Simulation summary

tetragonal HfPdCu (space group No. 129) by r2SCAN -> volume 16.0 Å³ per atom
KICl2 (space group C2/c) by PET-MAD-S 1.6 (machine-learned potential) -> volume 37.7 Å³ per atom; vs measured: KICl2 (P21/c): volume 33.47 Å³/atom (diffraction)
beta-tin (space group No. 141), -1% uniaxial strain along [001] by r2SCAN-L -> volume 28.0 Å³ per atom; vs measured: unstrained Sn (I41/amd): volume 27.05 Å³/atom (diffraction)
orthorhombic ZrMoSi$_2$ (space group No. 26) by r2SCAN+rVV10 -> volume 15.7 Å³ per atom
Hf2SnSTe4Se (space group P1) by rVV10 -> volume 30.7 Å³ per atom
orthorhombic Ge$_5$Si$_2$C (space group No. 35), at 16 GPa by HSE06 -> volume 16.6 Å³ per atom
cubic PtAg$_3$ (space group No. 221), at 8 GPa by SCAN -> volume 15.6 Å³ per atom
rhombohedral AlBAs$_2$ (space group No. 160), -3% uniaxial strain along [1-100] by HSE06 -> volume 17.8 Å³ per atom